Calculated properties

formula  space group  observed  functional  result
trigonal Mg₃O₁₄P₂Pb₃Te  P321, trigonal  -  r2SCAN shifted to the HSE06 gap  refractive index at 589 nm (across c) 1.89; refractive index at 589 nm (along c) 1.87
Rb3Ce2NdSe6  C2/m  -  r2SCAN+rVV10 shifted to the HSE06 gap  refractive index at 589 nm (perpendicular to the ab plane) 2.05; refractive index at 589 nm (along a) 2.16; refractive index at 589 nm (along b) 2.16
trigonal BrLaPd  P-3m1, trigonal  -  r2SCAN+rVV10 shifted to the HSE06 gap  refractive index at 589 nm (across c) 1.94; refractive index at 589 nm (along c) 2.30
rhombohedral BiNp₃Rb₄Te₈  R-3m, rhombohedral  -  r2SCAN+rVV10 shifted to the HSE06 gap  refractive index at 589 nm (across c) 3.25; refractive index at 589 nm (along c) 2.66
monoclinic F₅LaMn  C2/c, monoclinic  -  r2SCAN+U shifted to the HSE06 gap  refractive index at 589 nm (along b) 1.47; refractive index at 589 nm (along c) 1.47; refractive index at 589 nm (perpendicular to the bc plane) 1.50
triclinic Mn₂O₅P  P-1, triclinic  -  r2SCAN+U shifted to the HSE06 gap  refractive index at 589 nm (at 15° from c) 1.77; refractive index at 589 nm (at 27° from b) 2.09; refractive index at 589 nm (at 28° from a) 3.03
monoclinic C₄Cl₂Cs₂N₄Pt  C2/c, monoclinic  -  r2SCAN shifted to the HSE06 gap  refractive index at 589 nm (at 22° from a) 1.71; refractive index at 589 nm (at 64° from c) 1.75; refractive index at 589 nm (along b) 1.77
monoclinic O₆SeSr₃  Cc, monoclinic  -  r2SCAN shifted to the HSE06 gap  refractive index at 589 nm (at 33° from c) 1.88; refractive index at 589 nm (along b) 1.89; refractive index at 589 nm (at 51° from a) 1.89
K2Li3FeO4  P21/c  -  r2SCAN+U shifted to the HSE06 gap  refractive index at 589 nm (at 31° from c) 1.74; refractive index at 589 nm (along b) 1.76; refractive index at 589 nm (at 52° from a) 1.76
rhombohedral Fe₃MnO₂₄P₆Sn₂  R3, rhombohedral  -  r2SCAN+U shifted to the HSE06 gap  refractive index at 589 nm (across c) 1.97; refractive index at 589 nm (along c) 1.90
monoclinic O₆PtRhSr₂  C2/m, monoclinic  -  r2SCAN shifted to the HSE06 gap  refractive index at 589 nm (along c) 4.24; refractive index at 589 nm (along b) 4.71; refractive index at 589 nm (perpendicular to the bc plane) 3.99
hexagonal Fr₂NaSb  P6₃/mmc, hexagonal  -  r2SCAN+rVV10 shifted to the HSE06 gap  refractive index at 589 nm (across c) 2.71; refractive index at 589 nm (along c) 3.44
RbSrAs  P4/nmm  -  r2SCAN+rVV10 shifted to the HSE06 gap  refractive index at 589 nm (across c) 2.92; refractive index at 589 nm (along c) 2.82
trigonal Br₈Co₂Cs₃Tl  P-3m1, trigonal  -  r2SCAN+U+rVV10 shifted to the HSE06 gap  refractive index at 589 nm (across c) 1.81; refractive index at 589 nm (along c) 1.88
TiSnCl6  C2/m  -  r2SCAN+rVV10 shifted to the HSE06 gap  refractive index at 589 nm (at 52° from a) 3.30; refractive index at 589 nm (along b) 2.18; refractive index at 589 nm (at 36° from c) 2.62
cuspidine-type Ga₂O₉Pr₄  -  -  r2SCAN shifted to the HSE06 gap  refractive index at 589 nm (at 27° from c) 1.90; refractive index at 589 nm (at 46° from a) 1.91; refractive index at 589 nm (along b) 1.92
triclinic Ag₂Cl₈MoTl  P-1, triclinic  -  r2SCAN+U+rVV10 shifted to the HSE06 gap  refractive index at 589 nm (at 18° from b) 2.07; refractive index at 589 nm (at 5° from c) 2.17; refractive index at 589 nm (nearly perpendicular to the bc plane) 2.22
monoclinic FGaTe  Pm, monoclinic  -  r2SCAN+rVV10 shifted to the HSE06 gap  refractive index at 589 nm (at 6° from a) 2.33; refractive index at 589 nm (nearly perpendicular to the ab plane) 2.73; refractive index at 589 nm (along b) 2.92
triclinic I₂SSeZr  P-1, triclinic  -  r2SCAN+rVV10 shifted to the HSE06 gap  refractive index at 589 nm (at 46° from c) 2.79; refractive index at 589 nm (at 37° from b) 2.86; refractive index at 589 nm (at 27° from a) 2.98
trigonal Br₂Ca₆HN₃  P-3m1, trigonal  -  r2SCAN shifted to the HSE06 gap  refractive index at 589 nm (across c) 2.20; refractive index at 589 nm (along c) 2.26
Ho7PtI12  R-3  -  r2SCAN+rVV10 shifted to the HSE06 gap  refractive index at 589 nm (across c) 3.01; refractive index at 589 nm (along c) 2.08
monoclinic C₂H₁₀Cl₂N₂  P2₁/c, monoclinic  -  r2SCAN+rVV10 shifted to the HSE06 gap  refractive index at 589 nm (at 11° from a) 1.65; refractive index at 589 nm (along b) 1.66; refractive index at 589 nm (at 12° from c) 1.68
rhombohedral O₈S₂TlV  R-3, rhombohedral  -  r2SCAN+U shifted to the HSE06 gap  refractive index at 589 nm (across c) 1.78; refractive index at 589 nm (along c) 1.77
tetragonal CuPRbS₄  I4/mcm, tetragonal  -  r2SCAN+rVV10 shifted to the HSE06 gap  refractive index at 589 nm (across c) 1.55; refractive index at 589 nm (along c) 2.09
orthorhombic Se₃Sr₂Zn  Pnma, orthorhombic  -  r2SCAN+rVV10 shifted to the HSE06 gap  refractive index at 589 nm (along a) 2.49; refractive index at 589 nm (along b) 2.50; refractive index at 589 nm (along c) 2.49
orthorhombic Bi₂GeS₄  Pnma, orthorhombic  -  r2SCAN shifted to the HSE06 gap + spin-orbit coupling  refractive index at 589 nm (along a) 4.09; refractive index at 589 nm (along b) 4.60; refractive index at 589 nm (along c) 4.76
orthorhombic BiF₁₁Mo₂  Ibam, orthorhombic  -  r2SCAN+U shifted to the HSE06 gap  refractive index at 589 nm (along a) 1.75; refractive index at 589 nm (along b) 1.77; refractive index at 589 nm (along c) 1.75
BaSi2O2N2  Pbcn  -  r2SCAN shifted to the HSE06 gap  refractive index at 589 nm (along a) 1.87; refractive index at 589 nm (along b) 1.87; refractive index at 589 nm (along c) 1.90
tetragonal BaNNbO₂  P4mm, tetragonal  -  r2SCAN shifted to the HSE06 gap  refractive index at 589 nm (across c) 2.27; refractive index at 589 nm (along c) 2.52
trigonal Br₈FrIn₃  P-3m1, trigonal  -  r2SCAN+rVV10 shifted to the HSE06 gap  refractive index at 589 nm (across c) 1.83; refractive index at 589 nm (along c) 1.93
scotlandite (lead(II) sulfite)  -  refractive index = 2.052 (at 589 nm, immersion liquids)  r2SCAN shifted to the HSE06 gap  refractive index at 589 nm (along b) 2.08; refractive index at 589 nm (at 25° from a) 2.09; refractive index at 589 nm (at 41° from c) 2.11
rhombohedral F₆RaTc  R-3m, rhombohedral  -  r2SCAN shifted to the HSE06 gap  refractive index at 589 nm (across c) 1.61; refractive index at 589 nm (along c) 1.62